Calculated properties

1. Fe2AlSi in P4/mmm: DFT (PBEsol) lowest zone-center optical phonon frequency (negative if imaginary) 217.2 cm-1
2. Pb5CdSn2Se8 in Cm: PET-OMat-S (machine-learned potential) compression modulus 45 GPa
3. Ti$_{3}$C$_{2}$Si in P6$_{3}$/mmc: r2SCAN meta-GGA unit cell dimension a 3.067 Å, lattice parameter c 17.68 Å, volumetric mass density 4.511 g/cm^3, average nearest-neighbor distance ⟨d$_{NN}$⟩ 2.205 Å, d$_{min}$(Si–first shell) 2.697 Å, maximum distance from Si to its first-shell neighbors 2.697 Å [experiment: a = 3.067, c = 17.671 Å (312 MAX phase), density = 4.53 g/cm³ (ceramic)]
4. NbWMo$_{2}$Co$_{12}$ in P-6m2: PET-OMat-S (machine-learned potential) elastic tensor component C$_{44}$ 109.8 GPa, Poisson's ratio from the Hill-averaged bulk and shear moduli 0.272, v$_{L}$ (polycrystal) 6.133 km s⁻¹, shear sound speed (polycrystalline) 3.434 km s⁻¹, Θ$_{D}$ (elastic) 502.5 K
5. 1T-SiTe$_{2}$, [11-20] axis strained uniaxially by -3%: rVV10 mean atomic volume 28.5 Å^3/atom
6. Sc3Co2Ag3 in P-62m: PBEsol+DMFT calculated band gap E$_{g}$ 0.00 eV
7. V$_{2}$W$_{2}$S$_{7}$Te in P3m1: PBEsol+DMFT long-time d-shell moment in the paramagnet (maximum over sites) 0.639 μB, maximum short-time (τ = 0) d-shell moment 1.909 μB, m*/m$_{band}$ 1.542
8. ordered Sr$_{0.5}$Ca$_{0.5}$F$_{2}$ in Cmcm: DFT (PBEsol) heat of formation -3.81 eV atom⁻¹
9. InB$_{5}$P$_{3}$As$_{3}$ in Cm, applied [100]–[010] shear of +1.5%: r2SCAN meta-GGA density of states N(E) averaged over approximately E$_{F}$ ± 0.4 eV 0.110 states/eV per atom, total energy per atom referenced to zero strain 0.904 meV per atom, stress in shear 1.322 GPa
10. HfN in P6$_{3}$/mmc, [0001] axis strained uniaxially by -1.5%: r2SCAN meta-GGA mean atomic volume 11.5 Å^3/atom [experiment: unstrained HfN (Fm-3m): volume = 11.53 Å³/atom (diffraction)]
11. PbSnO$_{3}$ in Fd-3m, at p = 4 GPa: HISS calculated band gap E$_{g}$ 0.00 eV [experiment: PbSnO3 (Fd-3m) at ambient pressure: band gap = 2.8 eV (powder, UV-vis diffuse reflectance)]
12. ordered Al$_{0.25}$In$_{0.75}$N in Amm2: DFT-LDA directionally averaged hole effective mass (harmonic mean) 0.355 m₀